Crystal & Space group & Case & observed & Functional & Remark & Result \\
\hline
Bi$_{11}$Sr$_8$AsO$_{38}$ & P2, no. 3 & - & - & r2SCANh & - & theoretical band-gap energy 1.48 eV \\
Hf$_8$Cr$_8$CuAg$_7$S$_{32}$ & Fmm2, no. 42 & - & - & r2SCAN meta-GGA & - & density 5.42 g/cm3; energy above the lowest-energy combination of other phases 5 meV per atom; cohesive energy 4.72 eV per atom \\
lithium magnesium nickel oxide LiMg$_{24}$Ni$_7$O$_{32}$ & P4/mmm, no. 123 & (110) slab & - & r2SCAN meta-GGA & - & surface energy γ 2.03 J/m² \\
magnesium mercury zinc sulfide Mg$_{15}$HgZn$_{16}$S$_{32}$ & I$\bar{4}$m2, no. 119 & - & - & r2SCANh & - & magnetic moment 0.00 Bohr magnetons per atom \\
intermetallic Ag$_{13}$Ga$_2$ & P$\bar{1}$, no. 2 & - & - & r2SCAN+rVV10 & - & density 10.19 g/cm3; energy above the lowest-energy combination of other phases 12 meV per atom; cohesive energy 3.15 eV per atom; density of states at the Fermi energy 0.26 per eV per atom \\
ErAgSb2 & P4/nmm & - & saturation moment per atom 1.95 μB (in a saturating field, along c, 2 K, SQUID magnetometry) & r2SCAN+rVV10 & 4f moments left out & magnetic moment 0.00 Bohr magnetons per atom \\
α-NbBiO$_4$ & - & $\mathrm{Be_{i}}$ & - & r2SCAN, against HSE06's band edges & - & donor level below the CBM 0.82 eV; depth of the defect's deepest level from the nearer band edge 0.82 eV \\
copper scandium telluride Cu$_2$ScTe$_3$ & C2/m, no. 12 & $\mathrm{V_{Cu}}^{×}$ & - & r2SCAN+rVV10 & - & vacancy-induced change in total magnetic moment 0.00 μB \\
intermetallic Sr$_2$PdAl$_2$ & Immm, no. 71 & (310) slab & - & r2SCAN meta-GGA & - & surface energy γ 0.67 J/m² \\
zirconium beryllium oxide Zr$_3$BeO & Cmcm, no. 63 & (010) slab & - & r2SCAN meta-GGA & - & surface energy γ 1.61 J/m² \\
MnAl7Ru8O32 & P-1 & - & - & r2SCAN meta-GGA & the magnetic order is undecided & magnetic moment 0.00 Bohr magnetons per atom \\
calcium lutetium oxide CaLu$_2$O$_4$ & Cmcm, no. 63 & - & CaLu2O4 (Pnma): volume 13.29 Å³/atom (diffraction) & r2SCAN meta-GGA & - & mean atomic volume 13.3 Å^3/atom \\